Computed values

| compound | symmetry | case | theory | remark | result | lab value |
|---|---|---|---|---|---|---|
| GaBrI2 | P-1 | at 8 GPa | HSE06+D3 | - | theoretical energy band gap 1.9 eV | - |
| Al7PAs4Sb2 | R3m | - | hybrid DFT (HSE06) | - | theoretical energy band gap 1.2 eV | - |
| CaAg2La | Immm | - | DFT (r2SCAN) | - | V/N 26 Å³/atom | - |
| half-Heusler TiFeTe | - | - | DFT (PBEsol) | - | V/N 16 Å³/atom | - |
| cubic SrTiO3 | Pm-3m | - | DFT (r2SCAN) | - | V/N 12 Å³/atom | volume 11.91 Å³/atom (diffraction) |
| Ti2NbCoIr2Al6 | Amm2 | - | SevenNet-l3i5 (machine-learned potential) | doubtful: it relaxed to a cell whose proportions differ from the given one's by over 8% | frequency of the highest optical mode at Γ in the computed cell 382.0 cm^-1; formation energy referenced to the Cmmm phases of Ti3CoIr2Al6 and Nb3CoIr2Al6 -3.930 meV atom⁻¹ | - |
| trilithium tantalate | C2/m | -3% (001) biaxial strain, out-of-plane dimension fixed | DFT (PBEsol) | - | theoretical minimum direct band gap 2.286 eV | unstrained Li3TaO4 (alloy, Fm-3m): smallest direct gap 4.95 eV (diffuse reflectance) |
| half-Heusler titanium cobalt antimonide | - | -0.75% equibiaxial strain in (001) | DFT (PBEsol) | doubtful | effective mass of electrons 2.05 m₀ | - |
| PtHgS2 | P3m1 | - | vdW-DF-cx | doubtful: it relaxed to a cell whose proportions differ from the given one's by over 8% | effective mass of electrons 0.29 m₀ | - |
| ScRh2Ag | P4/mmm | - | PET-OMat-S (machine-learned potential) | - | bulk elastic modulus 142 GPa | - |
| MoRu7 | P-6m2 | - | DFT (r2SCAN) | - | average DOS within approximately ±0.2 eV of the Fermi level 0.845 states/eV per atom | - |
| TiSeTe | P-3m1 | on the lattice of HfSeTe | r2SCAN+rVV10 | doubtful | average DOS within approximately ±0.2 eV of the Fermi level 0.444 states/eV per atom | - |
| CdSiP2 | I-42d | - | RS-DDH | - | theoretical energy band gap 1.9 eV | band gap 2.2 eV |
| Mo4CoP | I422 | - | DFT (PBEsol) | without LO-TO splitting | highest phonon wavenumber at q = 0 (without LO–TO splitting) 399 cm^-1 | - |
| MoCo | P4/mmm | - | DFT (PBEsol) | - | wavenumber of the lowest-lying optical phonon at the Brillouin zone centre (negative if imaginary) 181.7 cm^-1 | - |
| Ti3N | R-3c | - | PBEsol+U | - | average DOS within approximately ±0.2 eV of the Fermi level 0.691 states/eV per atom | - |